First-principles data

Q: What does LDA give for AgInCuSn in Pm (-1.2% biaxial strain in the (001) plane)?
A: The density of states within about 0.2 eV of the Fermi level is 0.335 states/eV per atom, the energy relative to the unstrained cell is 1.475 meV/atom and the mean in-plane stress, positive in tension is -0.987 GPa.

Q: What does WC give for KYHf₂Te₆ in Amm2, #38 (remark: doubtful: it includes the strain energy of another functional's geometry)?
A: The energy of formation is -0.7 eV per atom.

Task: estimate the PBE result for HfTaTi₂Si₄ in Pmm2, #25 (at a pressure of 3 GPa).
Answer: lattice constant a 3.647 Å, lattice constant b 7.522 Å, lattice constant c 4.500 Å, density 7.633 g/cm³, mean distance to the nearest neighbour 2.594 Å and shortest distance from Ti to its first shell of neighbours 2.560 Å

Q: What does r2SCAN give for MoAs in I4₁md, #109?
A: The density is 8.748 g/cm³, the mean distance to the nearest neighbour is 2.551 Å, the lattice constant a is 3.345 Å, the lattice constant c is 11.59 Å and the mean distance from the Mo site to its 6 nearest neighbours is 2.555 Å.

Task: estimate the PBE result for BaAg₂Se₂ in I4/mmm, #139 (+2% (001) biaxial strain).
Answer: lattice constant a 4.329 Å, lattice constant c 13.91 Å, density 6.510 g/cm³, mean distance to the nearest neighbour 2.938 Å, shortest distance from Se to its first shell of neighbours 2.797 Å and longest distance from Se to its first shell of neighbours 2.797 Å

Task: estimate the vdW-DF-cx result for MoSnS₃Se in P3m1, #156 (remark: doubtful: it includes the strain energy of another functional's geometry).
Answer: energy of formation -0.5 eV per atom

Task: estimate the MACE-MPA-0 (machine-learned potential) result for ordered Si₀.₇₅Ge₀.₂₅O₂ in C2/m, #12.
Answer: energy of formation -2.5 eV per atom

Task: estimate the GFN1-xTB (tight binding) result for GeSi2 in P-3m1 (-1.2% uniaxial strain along [1-100]).
Answer: volume 23 Å³ per atom

Task: estimate the PBEsol result for Mg3Sb in Pm-3m.
Answer: Poisson's ratio (Hill average) 0.322, longitudinal speed of sound in a polycrystal 4.370 km/s, transverse speed of sound in a polycrystal 2.238 km/s and elastic Debye temperature 265.1 K

Q: What does WC give for PbCd₄Se₅ in Imm2, #44 (+0.75% (010) biaxial strain)?
A: The calculated band gap is 1.1 eV.

Task: estimate the PBE0@PBE result for ferroelectric LiNbO3 in R3c.
Answer: calculated band gap 6.1 eV
Experiment gives it an optical gap of 3.85 eV (single crystal, congruent composition, absorption edge at 322 nm).

Q: What does MACE-MPA-0 (machine-learned potential) give for ordered InP₀.₅As₀.₂₅Sb₀.₂₅ in R3m, #160?
A: The shear modulus (Hill average) is 20.51 GPa, the Young's modulus (Hill average) is 54.55 GPa, the elastic constant C11 is 87.34 GPa, the elastic constant C12 is 39.22 GPa, the elastic constant C13 is 34.24 GPa and the elastic constant C33 is 89.99 GPa.

Task: estimate the PBE result for NaLaTa₂O₇ in P4/mmm, #123.
Answer: calculated smallest direct gap 2.340 eV

Task: estimate the SevenNet-0 (machine-learned potential) result for CuScO2 in R3m.
Answer: volume 13 Å³ per atom
Measurements on CuScO2 (P63/mmc) find a volume of 12.78 Å³/atom (11 K, diffraction).

Q: What does GFN1-xTB (tight binding) give for ordered Sn₀.₂Si₀.₈C in Imm2, #44 (remark: doubtful)?
A: The hole mass (harmonic mean over directions) is 0.837 m_e.

Task: estimate the WC result for PbSe in P6₃/mmc, #194.
Answer: hole mass (harmonic mean over directions) 0.242 m_e
Experiment gives PbSe (Fm-3m) a hole mass of 0.34 m_e (300 K).